| Formula | Space group | System | Theory | Average volume per atom [Å3/atom] | measured |
|---|---|---|---|---|---|
| ferroelectric lithium niobate | R3c | +3% biaxial strain parallel to (11-20) | PET-OMat-S (machine-learned potential) | 11.5 | unstrained LiNbO3 (R3c): volume = 10.55 Å³/atom (diffraction) |
| wurtzite aluminum antimonide | - | - | CHGNet 0.3.0 (machine-learned potential) | 30.0 | AlSb (F-43m): volume = 28.86 Å³/atom (diffraction) |
| orthorhombic Cd₂SSe | I2₁2₁2₁ | +1% biaxial strain parallel to (001) | PBEsol | 26.6 | - |
| orthorhombic ZnCdSSe | Pmm2 | - | PBEsol | 23.5 | - |
| trigonal GaInAs₂ | P3m1 | +0.8% biaxial strain parallel to (0001) | GFN1-xTB (tight binding) | 25.5 | - |
| tetragonal bismuth chloride oxide | - | - | PET-OMat-S (machine-learned potential) | 20.1 | volume = 18.49 Å³/atom (293 K, diffraction) |
| Sn2SSe | Pmn21 | - | rVV10 | 27.5 | - |
| NiAs-type IrSn | P63/mmc | - | PBEsol | 19.2 | volume = 19.05 Å³/atom (diffraction) |